DFT results

When hexagonal BN (at p = 4.5 GPa) is calculated with GW (G0W0@PBE), the calculated Eg^dir is 4.622 eV. Measurements on BN (hexagonal (layered), P63/mmc) find a smallest direct gap of 6.42 eV (film, 300 K, photocurrent excitation spectroscopy).

When orthorhombic Ge2GaSb3Se8 (space group C222, no. 21) is calculated with DFT-PBEsol, the atomic volume is 24.3 Å³ per atom.

We ran DFT-PBEsol on monoclinic In2Sc5N7 (space group C2/m, no. 12) and found that its min. Sc–1NN distance is 2.204 Å and its longest Sc–X distance (X = first-shell neighbor) is 2.269 Å.

We ran DFT-PBE on wurtzite GaN (space group P63mc) (on the lattice of AlN) and found that its frequency of the lowest Γ-point optical mode (negative values denote imaginary frequencies) is 129.0 cm⁻¹, its one-third of the trace of the high-frequency dielectric tensor is 5.439, its mean long-wavelength refractive index is 2.332 and its Δn (ne − no) is 0.019. Measurements on unstrained GaN (P63mc) find a refractive index of 2.6 (at 400 nm). Measurements on unstrained GaN (hexagonal, P63mc) find an electronic permittivity of 5.35 (298 K).

We ran PET-OMat-S (machine-learned potential) on Li2GeWS6 (space group R3) and found that its heat of formation is -0.58 eV atom⁻¹.

We ran DFT-PBE on hexagonal MoW4N5 (space group P-6m2, no. 187) (+1% biaxial strain parallel to (0001)) and found that its calculated energy gap is 0.00 eV.

We ran DFT-PBE on orthorhombic AlInN2 (space group Pmn21, no. 31) (-1.5% biaxial strain parallel to (001)) and found that its lattice parameter a is 3.273 Å, its unit cell dimension b is 5.811 Å, its c is 5.392 Å, its D_calc is 5.499 g/cc, its average nearest-neighbour interatomic distance is 1.949 Å and its min. In–1NN distance is 2.120 Å.

We ran DFT-PBEsol on nickeline (NiAs) (space group P63/mmc) (-3% biaxial strain in the (0001) plane) and found that its frequency of the lowest Γ-point optical mode (negative values denote imaginary frequencies) is 148.2 cm⁻¹.

We ran DFT-PBEsol on cubic W4K3N12 (space group Im-3m, no. 229) (at p = 8 GPa) and found that its atomic volume is 12.8 Å³ per atom.

When cubic VSrO3 (+1% biaxial strain parallel to (111)) is calculated with DFT (r2SCAN), the net spin moment is 0.20 Bohr magnetons per atom.

When trigonal HgMg5Se2Te4 (space group P3m1, no. 156) is calculated with PET-MAD-S 1.6 (machine-learned potential), the heat of formation is -1.04 eV atom⁻¹.

When hexagonal ScBe5 (space group P6/mmm, no. 191) is calculated with RPBE, the average DOS within approximately ±0.2 eV of the Fermi level is 0.260 states/eV per atom.

We ran DFT (r2SCAN) on RuPd2NiGe2 (space group P-4m2) (-0.5% biaxial strain in the (001) plane) and found that its average DOS within approximately ±0.2 eV of the Fermi level is 0.706 states/eV per atom, its elastic strain energy is 0.440 meV per atom and its average in-plane normal stress (+ tensile, − compressive) is -0.905 GPa.

When rhombohedral In3TiO6 (space group R3, no. 146) is calculated with DFT (r2SCAN), the average DOS within approximately ±0.2 eV of the Fermi level is 0.288 states/eV per atom, the spin polarisation of the electronic states near the Fermi level is 67.90 % and the largest local spin magnetic moment μ_spin is 0.452 μB.

When monoclinic Mo2NbZr3N6 (space group Cm, no. 8) (+0.5% biaxial strain parallel to (010)) is calculated with DFT (r2SCAN), the atomic volume is 11.6 Å³ per atom.

When monoclinic Pt4GeSi3 (space group Pm, no. 6) is calculated with DFT-PBE, the D_calc is 12.35 g/cc, the average nearest-neighbour interatomic distance is 2.446 Å, the lattice parameter a is 5.710 Å, the unit cell dimension b is 3.659 Å, the c is 6.032 Å and the β (conventional cell) is 90.20 degrees.